Computed values

Crystal	Symmetry	System	Functional	Result	observed
Pt2Li7	No. 162	-	HSE06	lowest zone-center optical phonon frequency (negative if imaginary) 67.07 1/cm	-
Al4Hf2Y	No. 139	-	r2SCAN	density of electronic states g(E) within roughly 0.2 eV on either side of the Fermi level 0.693 states/eV per atom	-
CdPb3S4	No. 123	P4/mmm-ordered	LDA	theoretical VBM–CBM gap 0.00 eV	-
C12H9NOS2	No. 14	at 2 GPa	HSE06+D3(BJ)	me* 3.55 m0	-
Na2H11PO8	No. 31	under uniaxial strain of +1.5% in the [100] direction	r²SCAN+D3(BJ)-ATM	theoretical VBM–CBM gap 5.97 eV	-
YLaSiN2O2	No. 156	-	RPA@r²SCAN	formation energy from the elements -2.07 eV atom⁻¹	-
C2N2S3	No. 62	at 8 GPa	HSE06+D3	lattice parameter a 9.544 angstrom; cell parameter along the b axis 11.70 angstrom; lattice parameter c 3.630 angstrom; density 2.429 g/cm³; average nearest-neighbor distance 1.426 angstrom; smallest first-neighbour distance of sulfur 1.660 angstrom	C2N2S3 (Pnma): a = 10.06, b = 12.715, c = 4.24 Å (diffraction, on the paper's own axes)
TiMoZrHfO8	No. 16	-	r²SCAN+D3(BJ)	net magnetization 0.17 μB per atom	-
CuSrS2	No. 123	-	N12-SX	density of electronic states g(E) within roughly 0.2 eV on either side of the Fermi level 0.178 states/eV per atom; average vF 10.57 10⁵ m/s	-
Pt8Ge	I4/mmm	-	r²SCAN+rVV10	density of electronic states g(E) within roughly 0.2 eV on either side of the Fermi level 0.975 states/eV per atom	-
Pt3PdSe8	R-3m	-	r²SCAN-L	density of electronic states g(E) within roughly 0.4 eV on either side of the Fermi level 0.150 states/eV per atom	-
Mg2NbZr3C2	No. 187	-	r²SCAN+SOC	average volume per atom 18.3 A^3/atom	-
In2Cu9Ge	No. 123	biaxial ε∥ = -1%, (110) plane	BEEF-vdW	density of electronic states g(E) within roughly 0.4 eV on either side of the Fermi level 0.322 states/eV per atom; total energy per atom referenced to zero strain 1.791 meV per atom; average in-plane stress (tensile positive) -1.821 GPa	-
AgBaSeF	No. 129	-	r2SCAN	bulk elastic modulus 53 GPa	-
Zr5Sb4	P63/mcm	-2% biaxial strain in the (11-20) plane	r2SCAN	lattice parameter a 8.726 angstrom; lattice parameter c 5.839 angstrom; density 7.986 g/cm³; average nearest-neighbor distance 2.892 angstrom; smallest first-neighbour distance of zirconium 2.849 angstrom; longest center-to-vertex distance in the Zr coordination polyhedron 3.128 angstrom	-
Ag4Ni3Rh	No. 160	-	PBEsol	average volume per atom 14.0 A^3/atom	-